| compound | symmetry | case | functional | remark | result | measured |
|---|---|---|---|---|---|---|
| W2SeTe3 | P-3m1 | - | PBE+D3(BJ) | - | unit-cell edge length a 3.435 Å; lattice constant c 26.95 Å; D_calc 10.00 g/cm^3; mean nearest-neighbour distance 2.660 Å; minimum first-shell coordination distance d_min of Te 2.710 Å; longest Te bond length in the first coordination shell 2.717 Å | - |
| LaNdCuO4 (lanthanum neodymium copper oxide) | I4mm, tetragonal | - | GGA-PBEsol | doubtful: the run may have ended in a false, metastable or unconverged electronic or spin state | N(E) within ~0.2 eV of EF 1.821 states/eV per atom; spin polarisation near the Fermi level 95.76 % | - |
| AlPN2 | - | isolated sheet | LDA | doubtful | hole conductivity effective mass (directional harmonic mean) 2.062 m0 | - |
| AgGaTe2 | C2/m | - | r²SCAN | - | D_calc 7.254 g/cm^3; mean nearest-neighbour distance 2.893 Å; unit-cell edge length a 7.120 Å; cell parameter along the b axis 4.105 Å; lattice constant c 7.179 Å; β (conventional cell) 109.2 ° | AgGaTe2 (chalcopyrite, I-42d): density 6.05 g/cm³ (X-ray) |
| Mn4PtO5 | P2/m | - | r²SCAN | - | largest single-site spin moment (m_max) 4.410 Bohr magnetons | - |
| Pb2CGe | R3m, rhombohedral | - | PET-MAD-S 1.6 (machine-learned potential) | - | E_form 0.97 eV per atom | - |
| ZrSi5N8 | Pm, monoclinic | -1.6% biaxial strain parallel to (100) | HSE06@PBE | - | theoretical smallest direct gap 3.983 eV | - |
| Cd4SeTe3 | P-4m2, tetragonal | - | HSE03 | - | theoretical VBM–CBM gap 1.28 eV | - |
| Ge2Bi3SbTe8 | - | sheet, -1.5% biaxial strain in its plane | HSE06@PBE | - | ionisation energy 5.01 eV | - |
| LiFePO4 | Pnma | -3% biaxial strain in the (001) plane, other dimensions held | r²SCAN | not the ground state | magnetic moment 0.57 Bohr magnetons per atom | unstrained LiFePO4 (orthorhombic olivine, Pnma): saturation moment per atom 0.6286 μB (single crystal, in a saturating field, 5 K, pulsed-field magnetization) |
| intermetallic ZrMo3Fe3Sn6 | Cmm2, orthorhombic | - | AM05 | - | magnetic moment 0.58 Bohr magnetons per atom | - |
| Hf3SSe5 | R3, rhombohedral | -0.5% biaxial strain parallel to (0001) | rev-vdW-DF2 | - | cell volume per atom 24.2 A^3/atom | - |
| SiO2 | P6322 | - | r²SCAN | - | effective mass of electrons 0.57 m0 | SiO2 (amorphous): electron mass 0.5 m_e (film, tunnelling effective mass, thermally grown thin oxide, Fowler-Nordheim tunnelling) |
| Pd2GeSi | Pmc21, orthorhombic | ε_[001] = -1%, uniaxial | GGA-PBEsol | doubtful | N(E) within ~0.2 eV of EF 0.245 states/eV per atom | - |
| In3GaAsBi3 | Pmm2, orthorhombic | using the In3GaAsSb3 cell parameters | GGA-PBEsol | doubtful | N(E) within ~0.2 eV of EF 0.102 states/eV per atom | - |
| Al5C3N | P63/mmc, hexagonal | ε_[0001] = -2%, uniaxial | PBE0@PBE | - | theoretical smallest direct gap 3.758 eV | - |
| LaFe3Si2 (lanthanum iron silicide) | P6/mmm, hexagonal | -2.4% biaxial strain parallel to (0001) | GGA-PBE | - | strain component in the direction normal to (0001) 1.798 % | - |
| HfTiO4 (hafnium titanium oxide) | Pc, monoclinic | -1% biaxial strain parallel to (001) | PET-OMat-S (machine-learned potential) | - | cell volume per atom 10.9 A^3/atom | - |
| intermetallic RhCu2 | I4/mmm, tetragonal | - | GGA-PBEsol | doubtful | largest single-site spin moment (m_max) 0.001 Bohr magnetons | - |
| Li2AgSb | Fm-3m | - | PET-MAD-S 1.6 (machine-learned potential) | - | E_form -0.44 eV per atom | - |
| CsCl-type TiRh | - | - | LDA | doubtful | average Fermi velocity 3.279 10⁵ m/s | - |
| Sn3WO8 (tin tungsten oxide) | P2, monoclinic | - | CHGNet 0.3.0 (machine-learned potential) | - | cell volume per atom 13.2 A^3/atom | - |
| Cu2V2O7 (copper vanadium oxide) | C2/m, monoclinic | - | GGA-PBE | - | magnetic moment 0.00 Bohr magnetons per atom | - |
| Li4GeO4 | P-1 | +1% biaxial strain in the (001) plane | PET-OMat-S (machine-learned potential) | - | total energy per atom referenced to zero strain 0.937 meV per atom; mean in-plane stress σ∥ (positive = tensile) 1.416 GPa | - |
| ZrTaC2 (zirconium tantalum carbide) | R-3m, rhombohedral | ε_[0001] = +2.4%, uniaxial | rev-vdW-DF2 | - | cell volume per atom 12.0 A^3/atom | - |
| HfN | F-43m | - | optB88-vdW | - | cell volume per atom 14.6 A^3/atom | HfN (Fm-3m): volume 11.53 Å³/atom (diffraction) |
| MgCdPbGeO6 | R3, rhombohedral | - | GGA-PBEsol | - | theoretical smallest direct gap 0.655 eV | - |
| GeSiO4 | P21, monoclinic | - | GGA-PBEsol | - | cell volume per atom 15.6 A^3/atom | - |
| GeTe2 | P42/mnm, tetragonal | - | LDA (VWN) | - | N(E) within ~0.2 eV of EF 0.940 states/eV per atom | - |
| WMoN2 (tungsten molybdenum nitride) | Pnnm, orthorhombic | - | GGA-PBE | - | unit-cell edge length a 4.950 Å; cell parameter along the b axis 5.749 Å; lattice constant c 2.855 Å; D_calc 12.58 g/cm^3; mean nearest-neighbour distance 2.183 Å; minimum first-shell coordination distance d_min of Mo 2.183 Å | - |
| Nb2CIn MAX phase | - | - | LAK | - | N(E) within ~0.2 eV of EF 0.424 states/eV per atom | - |
| Ni2CuSn | Fm-3m | - | GGA-PBE | - | cell volume per atom 13.5 A^3/atom | volume 13.05 Å³/atom (diffraction) |